In the lab, unstrained SiC (P3m1) shows a = 3.08, c = 35.277 Å (diffraction). In the lab, unstrained SiC (phase not stated) shows a density of 3.17 g/cm³ (298 K, synthetic).
Task: estimate the r²SCAN result for 14H-SiC (uniaxial strain ε = +1.6% along [1-100]).
Answer: lattice constant a 3.113 Å, lattice constant c 35.19 Å, density 3.187 g/cm³, mean distance to the nearest neighbour 1.889 Å, shortest distance from C to its first shell of neighbours 1.888 Å and longest distance from C to its first shell of neighbours 1.904 Å

When Al0.5In0.5P (alloy, F-43m) is measured, the smallest direct gap is 2.61 eV (film, 6e+17 carriers per cm³, p-type cladding layer in laser structure, photoreflectance).
Q: What does HSE give for InAlP2 [P3m1]?
A: The calculated smallest direct gap is 2.300 eV.

Task: estimate the GGA-PBE result for CuInTe2 [I-42d] (under biaxial strain of +2.25% in the (110) plane).
Answer: energy relative to the unstrained cell 7.506 meV/atom and mean in-plane stress, positive in tension 1.724 GPa

Task: estimate the rVV10 result for MoSTe [P3m1] (under biaxial strain of +1% in the (0001) plane).
Answer: lattice constant a 3.435 Å, lattice constant c 26.50 Å, density 6.270 g/cm³, mean distance to the nearest neighbour 2.590 Å, shortest distance from Mo to its first shell of neighbours 2.466 Å and longest distance from Mo to its first shell of neighbours 2.758 Å

Q: What does GFN1-xTB (tight binding) give for Mo4SSe7 [Pm] (remark: doubtful: it relaxed to a cell whose proportions differ from the given one's by over 8%)?
A: The volume is 20 Å³/atom.

Task: estimate the GGA-PBE result for Ag2CdSnTe4 [I-42m] (P = 1 GPa).
Answer: calculated band gap 0.0 eV

Q: What does GGA-PBE give for Li2TaVO6 [R3]?
A: The formation energy is -2.5 eV/atom.

Experiment gives YAlO3 (perovskite, Pnma) a formation enthalpy of -1813.4 kJ/mol (298 K).
Q: What does AM05 give for YAlO3 [Imma] (remark: doubtful: it includes the strain energy of another functional's geometry)?
A: The formation energy is -3.3 eV/atom.